First-principles data

Within RPBE, a two-dimensional crystal of SnSeS (+3% biaxial strain in its plane) is found to have a strain energy per atom of 16.18 meV atom⁻¹ and an average in-plane stress (tensile positive) of 1.951 N/m.
CsPbCl3 (Pnma) was studied in r2SCAN (remark: doubtful: it includes the strain energy of another functional's geometry), where its ΔEf equals -1.8 eV/atom.
Within RPBE, NiAu (R-3m) (-3% biaxial strain in the (0001) plane) is found to have a magnetization M of 0.2 μB per atom.
ideal beta-cristobalite germania (+2% biaxial strain in the (110) plane, other dimensions held) was studied in PBEsol, where its mean nearest-neighbor separation equals 1.758 Å, its shortest center-to-vertex distance in the Ge coordination polyhedron equals 1.755 Å and its longest Ge bond length in the first coordination shell equals 1.762 Å.
Within HSE06@PBE, GaAl5Sb6 (Cm) is found to have a calculated minimum direct band gap of 1.411 eV.
Within r2SCAN+rVV10, La2GeI2 (R-3m) is found to have an electron band mass of 0.45 m_0.
Within MACE-MPA-0 (machine-learned potential), TaOS (Cmmm) is found to have a ΔEf of -1.8 eV/atom.
GeSi3O8 (P312) was studied in r2SCAN, where its energy relative to the P3 ordering equals -0.850 meV atom⁻¹.
Within PET-MAD-S 1.6+D3(BJ) (machine-learned potential), Rb2BaZnF6 (P4/mmm) is found to have a C44 of 6.09 GPa.
Within PBEsol+SOC, YB6 (Pm-3m) is found to have a density of states at the Fermi level of 0.121 states/eV per atom.
ScInN2 (R-3m) was studied in r2SCANh, where its calculated minimum direct band gap equals 3.471 eV.
CaMnC2O6 (R-3) was studied in PBEsol, where its largest local spin magnetic moment μ_spin equals 4.382 Bohr magnetons.
Within PBE, LuFe6Sn6 (P6/mmm) is found to have a volume of 17 Å3/atom.
Within TPSS, SrZrFe4 (F-43m) (spins ferromagnetic) (remark: doubtful: it includes the strain energy of another functional's geometry) is found to have a ΔEf of 0.3 eV/atom.
ScRu2 (P63/mmc) (+2.25% biaxial strain in the (10-10) plane) was studied in r2SCAN, where its volume equals 17 Å3/atom.
Within MACE-MPA-0 (machine-learned potential), Nb3CO2 (P-3m1) is found to have a ΔEf of -1.3 eV/atom.
A two-dimensional crystal of In2SeS was studied in PBE (remark: doubtful), where its ionization potential equals 6.2 eV.
Within rigid-ion Morse (force field), Mg4Zn3O7 (R-3m) (R-3m order with 43% unlike pairs) is found to have a Debye temperature from elastic wave velocities of 711.4 K.
WTi2VO8 (C222) (+3.6% uniaxial strain along [010]) was studied in SCAN, where its calculated band gap Eg equals 0.0 eV.
indium (Im-3m) (-1% uniaxial strain along [111]) was studied in revPBE+SOC, where its calculated band gap Eg equals 0.0 eV. Experiment gives unstrained In (I4/mmm) a band gap of 0 eV (a metal, no gap).
W2Ge3C5 (I-4m2) was studied in PET-MAD-S 1.6 (machine-learned potential), where its C44 equals 39.88 GPa, its ν_VRH equals 0.364, its longitudinal acoustic velocity (polycrystalline average) equals 5.574 km/s, its polycrystalline shear wave velocity equals 2.579 km/s and its Debye temperature from elastic wave velocities equals 374.4 K.
Ga3PAs2 (Cm) (-1.2% uniaxial strain along [001]) was studied in GLLB-SC (remark: doubtful: the result may have an error that comes from the set-up or the analysis), where its electron band mass equals 0.09 m_0.
WSeTe (P-3m1) (+2% biaxial strain in the (0001) plane) was studied in LDA, where its volume equals 22 Å3/atom.
Within PBE, copper indium telluride (C2/m) is found to have a volume of 25 Å3/atom. In experiments on CuInTe2 (I-42d), the volume is 29.33 Å³/atom (diffraction).